First-principles data

RbW2O6 (Fd-3m) (-0.8% biaxial strain in the (001) plane) was studied in DFT-LDA, where its density equals 6.867 g/cm³, its mean distance to the nearest neighbour equals 2.052 Å, its shortest distance from O to its first shell of neighbours equals 1.907 Å, its longest distance from O to its first shell of neighbours equals 1.915 Å and its strain normal to the (001) plane equals 0.584 %.
NiSi2 (Fm-3m) (at 8 GPa) was studied in DFT (PBEsol) (remark: without LO-TO splitting), where its highest zone-center phonon equals 359 cm-1.
InGaS2 (P63mc) was studied in vdW-DF-cx, where its volume equals 24 Å³/atom.
Within PBE+U, cubic barium titanate (Pm-3m) (+1.2% biaxial strain in the (111) plane) is found to have a calculated smallest direct gap of 2.080 eV. When unstrained BaTiO3 (Pm-3m) is measured, the band gap is 3.41 eV (thermal gap from high-temperature equilibrium conductivity (above 600 C), conductivity minimum vs PO2).
Within HSEsol, monoclinic nickel diphosphide (+1.6% biaxial strain in the (100) plane) (remark: doubtful: the k-points may have missed a band edge, or a crossing of bands) is found to have a calculated smallest direct gap of 1.273 eV. When unstrained NiP2 (monoclinic, C2/c) is measured, the band gap is 0.5 eV (polycrystal, thermal gap, extrapolated to 0 K, resistivity versus temperature).
Within revTPSS, CoFePt (Imm2) is found to have a magnetic moment of 1.6 μB/atom.
FeLaS3 (Pm-3m) was studied in SevenNet-0 (machine-learned potential), where its lowest optical phonon at the zone centre (negative if imaginary) equals -73.37 cm⁻¹.
Within DFT-LDA, AsNb3P2 (Cc) is found to have a volume of 16 Å³/atom.
SnC (P63mc) (-1.5% uniaxial strain along [1-100]) was studied in DFT (PBEsol), where its mean transverse strain equals 0.329 %.
Al5Ga2InN8 (P-42m) (-1% biaxial strain in the (001) plane) was studied in DFT (PBE), where its energy relative to the unstrained cell equals 1.916 meV/atom and its mean in-plane stress, positive in tension equals -2.562 GPa.
Within DFT-LDA, alpha-NaFeO2-type potassium bismuth sulfide is found to have a formation energy of -0.9 eV/atom.
Within MACE-MPA-0 (machine-learned potential), ordered W0.5Mo0.5 (Cmmm) (-2% biaxial strain in the (100) plane) is found to have an energy relative to the unstrained cell of 25.02 meV/atom and a mean in-plane stress, positive in tension of -12.93 GPa.
magnesium metagermanate ilmenite was studied in DFT (PBE), where its elastic constant C33 equals 275.7 GPa, its elastic constant C44 equals 76.01 GPa, its Poisson's ratio (Hill average) equals 0.263, its longitudinal speed of sound in a polycrystal equals 7.753 km/s, its transverse speed of sound in a polycrystal equals 4.397 km/s and its elastic Debye temperature equals 673.5 K. In experiments on it, the longitudinal speed of sound is 7.97 km/s (ilmenite structure, polycrystal) and the transverse speed of sound is 4.21 km/s (ilmenite structure, polycrystal).
Within GW (G0W0@PBE), HfPtS4 (P3m1) (on the lattice of HfSnS4) is found to have a calculated smallest direct gap of 2.361 eV.
Mo2Nb2S5Se3 (P3m1) was studied in SevenNet-l3i5 (machine-learned potential) (remark: doubtful: it includes the strain energy of another functional's geometry), where its formation energy equals -0.8 eV/atom.
ordered GaTe0.5Se0.5 (P-3m1) was studied in GW (G0W0@PBE), where its calculated smallest direct gap equals 1.071 eV. As measured, GaTe0.5Se0.5 (alloy, monoclinic, C2/m) has a band gap of 1.8 eV (nanostructure, photoluminescence).
Within DFT (PBEsol), Zr4NbO10 (Immm) is found to have a volume of 11 Å³/atom.
Within PBE+D3(BJ), MoReTe4 (Cm) (-1.5% uniaxial strain along [010]) is found to have a density of states within about 0.2 eV of the Fermi level of 0.412 states/eV per atom, an energy relative to the unstrained cell of 1.822 meV/atom and a uniaxial stress, positive in tension of -1.597 GPa.
cubic double perovskite MoO6Sr2Zn (-3% biaxial strain in the (110) plane) was studied in LAK (remark: doubtful), where its hole mass (harmonic mean over directions) equals 0.696 m_e.
Ga3PAs2 (Imm2) was studied in PBE+D4 (remark: doubtful: it includes the strain energy of another functional's geometry), where its formation energy equals -0.3 eV/atom.
Within r2SCAN meta-GGA, AgAlCuPt (Pmmm) (+1.6% uniaxial strain along [010]) is found to have a volume of 14 Å³/atom.
Within RPBE, sodium sulfate-V (+4.5% biaxial strain in the (001) plane, other dimensions held) (remark: doubtful) is found to have a hole mass (harmonic mean over directions) of 7.779 m_e.
C2SiZr (R3m) (+0.75% uniaxial strain along [0001]) was studied in PET-MAD-S 1.6+D3(BJ) (machine-learned potential), where its energy relative to the unstrained cell equals 0.658 meV/atom and its uniaxial stress, positive in tension equals 2.181 GPa.
CoGeNiSi (P4mm) was studied in DFT-LDA (remark: doubtful), where its density of states within about 0.2 eV of the Fermi level equals 0.469 states/eV per atom.
ordered Sn0.75Si0.25C (P-43m) (+1.2% biaxial strain in the (001) plane) was studied in optB86b-vdW, where its energy relative to the unstrained cell equals 3.120 meV/atom and its mean in-plane stress, positive in tension equals 2.835 GPa.
Within optB88-vdW, NaLaPt10 (P6/mmm) is found to have a calculated band gap of 0.0 eV.
Mn4GaAlB4 (Cmmm) (+2% biaxial strain in the (010) plane, other dimensions held) was studied in MACE-MPA-0 (machine-learned potential), where its energy relative to the unstrained cell equals 10.80 meV/atom and its mean in-plane stress, positive in tension equals 8.895 GPa.
Co3LiO12Pt4 (Im-3) was studied in PBE+U, where its magnetic moment equals 0.1 μB/atom.
Ge4PbSi4Sn3 (Cm) (-1% uniaxial strain along [010]) was studied in revTPSS, where its density of states within about 0.4 eV of the Fermi level equals 0.068 states/eV per atom.
ZnHgTe2 (R3m) (+1% biaxial strain in the (0001) plane) was studied in DFT (PBE), where its lowest optical phonon at the zone centre (negative if imaginary) equals 28.20 cm⁻¹.
Within PET-MAD-S 1.6 (machine-learned potential), AgMo3 (P2/m) is found to have a lowest optical phonon at the zone centre (negative if imaginary) of 98.71 cm⁻¹.
Within DFT (PBE), ordered Ga0.5Al0.5N (P3m1) (-0.8% biaxial strain in the (11-20) plane) is found to have a lattice constant a of 3.158 Å, a lattice constant c of 10.19 Å, a density of 4.674 g/cm³, a mean distance to the nearest neighbour of 1.916 Å, a shortest distance from Ga to its first shell of neighbours of 1.939 Å and a longest distance from Ga to its first shell of neighbours of 1.975 Å.